Computed values

| Compound | Symmetry | Case | Method | Average volume per atom [A^3/atom] | observed |
|---|---|---|---|---|---|
| inverse spinel Cd2SnO4 | Imma | - | GGA-PBE | 14.7 | Cd2SnO4 (Pbam): volume 12.51 Å³/atom (diffraction) |
| zinc-blende gallium antimonide | F4̄3m, no. 216 | - | PET-MAD-S 1.6 (machine-learned potential) | 28.9 | - |
| Ag₃Cu₃Sn₂ | R3m, no. 160 | - | PW91 | 17.5 | - |
| Ti3MoN2 | Imm2 | - | PET-OMAD-S (machine-learned potential) | 12.1 | - |
| ordered Hf₀.₅Ti₀.₅O₂ | Pc, no. 7 | - | PET-OMat-S (machine-learned potential) | 11.0 | - |
| In5P4Sb | R3m | -2% biaxial strain in the (0001) plane | GGA-PBEsol | 26.4 | - |
| ordered Sn₀.₅Si₁.₅GeC | Cm, no. 8 | under uniaxial strain of +1% in the [100] direction | PET-OMat-S (machine-learned potential) | 17.1 | - |
| B1 sodium fluoride | - | - | MACE-MPA-0 (machine-learned potential) | 13.3 | volume 12.44 Å³/atom (303 K, diffraction) |
| Si₃As₄ | I4̄3d, no. 220 | - | LDA | 20.3 | - |
| ordered CdS₀.₇₅Se₀.₂₅ | Pmm2, no. 25 | ε_biax = +0.8% in the (001) plane | GGA-PBE | 27.0 | - |
| silicon carbide | P6̄m2, no. 187 | - | GGA-PBEsol | 8.9 | SiC (24-layer polytype, R3m): volume 10.37 Å³/atom (diffraction) |
| ordered Hf₀.₂₅Zr₀.₅Ti₀.₂₅O₂ | Cmm2, no. 35 | ε_biax = -4.5% in the (001) plane | r²SCAN | 11.4 | - |
| Cu₂InSb | P4/mmm, no. 123 | - | PET-OMat-S (machine-learned potential) | 18.6 | - |
| Ru2B3 | P63/mmc | - | GGA-PBEsol | 9.2 | volume 9.36 Å³/atom (diffraction) |
| W₂MoReSe₈ | Pm, no. 6 | - | PBE+D3(BJ) | 20.2 | - |
| ordered Ge₀.₂₅Si₀.₇₅O₂ | C2, no. 5 | ε_biax = +0.5% in the (001) plane | GGA-PBE | 15.5 | - |
| WMo₂ReSe₈ | Pmm2, no. 25 | - | LDA | 19.4 | - |
| alpha-silicon nitride | P31c, no. 159 | ε_biax = +2.4% in the (0001) plane | GFN1-xTB (tight binding) | 11.8 | unstrained Si3N4 (P31c): volume 10.49 Å³/atom (diffraction) |
| Bi5SbTe6 | P3m1 | +1.5% biaxial strain in the (0001) plane | PBE+D3(BJ) | 33.6 | - |
| dimanganese arsenide | P4/nmm, no. 129 | - | GGA-PBEsol | 13.2 | volume 14.86 Å³/atom (diffraction) |
| RbYOSe | Pmm2, no. 25 | - | r²SCAN | 30.3 | - |
| Ba₂TiSnO₆ | P4/mmm, no. 123 | ε_biax = -1.5% in the (110) plane | GGA-PBEsol | 13.1 | - |
| L12 LaPd3 | Pm-3m | - | RPBE | 19.6 | volume 18.89 Å³/atom (diffraction) |
| Pb2ZnTe3 | I4/mmm | at 1 GPa | r²SCAN | 30.9 | - |